compound & symmetry & method & formation energy [eV per atom] & experimental value \\
\hline
V4Mo2O15 & C2/m & r2SCAN+U & -2.14 & - \\
K3NaSn & I-43m & r2SCAN meta-GGA & -0.11 & - \\
Zn2Be7S8 & P-4m2 & r2SCAN meta-GGA & -1.05 & - \\
radium barium palladium telluride (Ra7BaPd2Te2) & No. 156 & r2SCAN+rVV10 & -0.81 & - \\
calcium zirconium oxide (Ca2Zr7O16) & No. 2 & r2SCAN meta-GGA & -3.67 & - \\
Mo4Ge3Si & R3 & r2SCAN meta-GGA & -0.13 & - \\
LiFe2AlRh2O8 & No. 96 & r2SCAN+U & -1.82 & - \\
(H3O)2TeCl6 & No. 148 & r2SCAN meta-GGA & -0.85 & - \\
TiAl3 (titanium trialuminide) & No. 139 & r2SCAN meta-GGA & -0.44 & TiAl3 (DO22, I4/mmm): formation enthalpy -146.4 kJ/mol (298 K) \\
NaInSb4 & F222 & r2SCAN+rVV10 & -0.18 & - \\
Gd4Sc4W3MoO24 & No. 1 & r2SCAN meta-GGA & -3.22 & - \\
barium osmium silicide (BaOs2Si2) & No. 70 & r2SCAN meta-GGA & -0.54 & - \\
AgHgCdInS4 & No. 7 & r2SCAN+rVV10 & -0.52 & - \\
rutile GeO2 & P42/mnm & r2SCAN meta-GGA & -1.82 & formation enthalpy -580.1 kJ/mol, or -2.004 eV/atom (298.15 K) \\
K2Be2Si3O9 & No. 14 & r2SCAN meta-GGA & -2.90 & - \\
RbBaTiNbO6 & No. 44 & r2SCAN meta-GGA & -3.04 & - \\
Ti4NbC3N2 & C2/m & r2SCAN meta-GGA & -1.31 & - \\
ScHfIrPtSb2 & No. 156 & r2SCAN+rVV10 & -1.15 & - \\
PF3 (phosphorus trifluoride) & No. 62 & HSE06+D3 & -2.43 & - \\
gallium aluminum oxide (Ga3Al5O12) & No. 1 & HSE06 hybrid DFT & -2.70 & - \\
LiLa2O2(AsO4) & No. 13 & r2SCAN meta-GGA & -2.81 & - \\
famatinite-type InGa3N4 & - & HSE06 hybrid DFT & -0.36 & - \\
lanthanum rhenium oxide (La4Re6O19) & No. 197 & r2SCAN meta-GGA & -2.47 & - \\
SnO (tin monoxide) & No. 146 & r2SCAN+rVV10 & -1.38 & SnO (P4/nmm): formation enthalpy -1.455 eV/atom (298 K) \\
barium gadolinium molybdenum oxide (Ba6Gd2Mo3O18) & No. 148 & r2SCAN meta-GGA & -2.98 & - \\
Ba6Gd2Te3O18 & No. 139 & r2SCAN meta-GGA & -2.60 & - \\
Bi3TeO7 & No. 20 & r2SCAN meta-GGA & -1.15 & - \\
Bi3SbAs2 & No. 156 & r2SCAN meta-GGA & -0.01 & - \\
Hf-Ir-Sn compound HfIrSn & No. 190 & r2SCAN meta-GGA & -0.78 & - \\
HgCd3GeTe6 & No. 5 & HSE06 hybrid DFT & -0.38 & - \\
SnGeS2 & No. 31 & rev-vdW-DF2 & -0.43 & - \\
Co2SiO4 (cobalt orthosilicate) & No. 227 & r2SCAN meta-GGA & -1.89 & Co2SiO4 (Pnma): formation enthalpy -336.2 kcal/mol (298 K) \\